Simulation summary

Formula, Space group, measured, Theory, Formation energy from the elements [eV atom⁻¹]
ordered Cs0.5Rb0.5I4, Pc, -, PET-OMat-S (machine-learned potential), -0.82
In4P2AsSb, Pm, -, GGA-PBE, -0.17
BiBa2NbO6, P4/mmm, -, GGA-PBEsol, -2.41
monoclinic potassium hexabromostannate, -, "formation enthalpy = -1214 kJ/mol (at 298 K, by solution calorimetry)", GGA-PBE, -1.29